B2 TiCo, +6.75% shear strain between [001] and [110]
functional: PET-OMat-S (machine-learned potential)
lowest ω_opt(Γ) (< 0 if imaginary): 201.8 1/cm

Sr3PdAs4 (#71)
functional: PET-OMAD-S (machine-learned potential)
lowest ω_opt(Γ) (< 0 if imaginary): 50.33 1/cm

Al3BNP3 (#8), at 4 GPa
functional: HSE06
lowest ω_opt(Γ) (< 0 if imaginary): 108.3 1/cm

Rh2CuAl (P4/mmm)
functional: PET-OMat-S (machine-learned potential)
formation energy per atom: -0.5 eV per atom

Tl2Ga2S3Te (#156), at 1.5 GPa
functional: r2SCAN+D3(BJ)
lowest ω_opt(Γ) (< 0 if imaginary): 21.55 1/cm

Gd2O3 (R-3c)
functional: PBEsol
net spin moment: 2.8 Bohr magnetons per atom

Zn3V2O8 (#2)
functional: r2SCAN+rVV10
formation energy per atom: -2.2 eV per atom

PtNi (#166), +1% biaxial strain in the (11-20) plane, other dimensions held
functional: optB86b-vdW
mean density of states in a window of roughly ±0.2 eV centred on EF: 1.530 states/eV per atom
average band velocity magnitude at EF: 3.189 10⁵ m/s
degree of spin polarisation around EF: -65.60 %
max. atomic spin moment ms: 0.765 μ_B
expt.: unstrained Ni0.5Pt0.5 (alloy, Fm-3m): ordered moment 0.28 μB (for Ni, magnetic diffuse neutron scattering)

Li2SnGeSe3S (#8), +0.8% biaxial strain in the (100) plane
functional: PBEsol
strain energy Es: 0.631 meV atom⁻¹
avg. in-plane stress (+ = tension): 0.562 GPa

Cs5AuO2S (#123)
functional: LDA
average electron effective mass: 0.89 m0

GaBNP (#156), -4.5% biaxial strain in the (10-10) plane
functional: PET-OMat-S (machine-learned potential)
strain energy Es: 64.41 meV atom⁻¹
avg. in-plane stress (+ = tension): -20.11 GPa

Mg3BN3 (#123), at 15 GPa
functional: r2SCAN
cell parameter a: 2.977 Å
length of lattice vector c: 7.604 Å
density ρ: 3.098 g/cm3
⟨dNN⟩: 1.711 Å
d_min(Mg–first shell): 1.964 Å
longest Mg–X distance (X = first-shell neighbor): 2.166 Å
expt.: Mg3BN3 (tetragonal, high-pressure phase): density 2.8 g/cm³ (calculated from lattice parameters)